First-principles data

[rev-vdW-DF2] HfSnS₂Se₂ (P3m1), (0001) biaxial strain, ε = -1%: unit-cell parameter a = 3.677 angstrom, c lattice constant = 12.20 angstrom, ρ = 6.036 g/cm^3, mean NN distance = 2.626 angstrom, shortest bond length from Se to its first coordination sphere = 2.659 angstrom, maximum distance from Se to its first-shell neighbors = 2.663 angstrom
[PBE] WTiO₄ (Cmmm), (010) biaxial strain, ε = -2%: unit-cell parameter a = 6.551 angstrom, b-axis lattice constant = 6.982 angstrom, c lattice constant = 2.818 angstrom, ρ = 7.620 g/cm^3, mean NN distance = 1.968 angstrom, shortest bond length from W to its first coordination sphere = 1.938 angstrom
[PBEsol] IrO₂ (P4₂/mnm): unit-cell parameter a = 4.485 angstrom, c lattice constant = 3.165 angstrom, ρ = 11.70 g/cm^3, mean NN distance = 1.959 angstrom, shortest bond length from Ir to its first coordination sphere = 1.959 angstrom, maximum distance from Ir to its first-shell neighbors = 1.993 angstrom [expt.: a = 4.49, c = 3.14 Å (rutile), density = 11.7 g/cm³]
[PBE] double perovskite Ba₂CoMoO₆, under 4.5 GPa pressure: unit-cell parameter a = 8.039 angstrom, ρ = 6.718 g/cm^3, mean NN distance = 2.134 angstrom [expt.: Ba2CoMoO6 (Fm-3m) at ambient pressure: a = 8.086 Å (diffraction)]
[PBEsol] Co₆Pd (P3̄m1): unit-cell parameter a = 2.519 angstrom, c lattice constant = 28.19 angstrom, ρ = 9.863 g/cm^3, mean NN distance = 2.429 angstrom, shortest bond length from Pd to its first coordination sphere = 2.519 angstrom, maximum distance from Pd to its first-shell neighbors = 2.636 angstrom
[PBE] La2YLuO6 (P3m1): unit-cell parameter a = 3.798 angstrom, c lattice constant = 12.06 angstrom, ρ = 7.029 g/cm^3, mean NN distance = 2.316 angstrom
[rev-vdW-DF2] TiTaTe₄ (P3̄m1): unit-cell parameter a = 3.714 angstrom, c lattice constant = 13.36 angstrom, ρ = 7.691 g/cm^3, mean NN distance = 2.784 angstrom
[PBE] WReO6 (P4/mmm), +1.5% biaxial strain in the (110) plane: unit-cell parameter a = 3.821 angstrom, c lattice constant = 7.745 angstrom, ρ = 6.848 g/cm^3, mean NN distance = 1.911 angstrom, shortest bond length from W to its first coordination sphere = 1.910 angstrom, maximum distance from W to its first-shell neighbors = 1.959 angstrom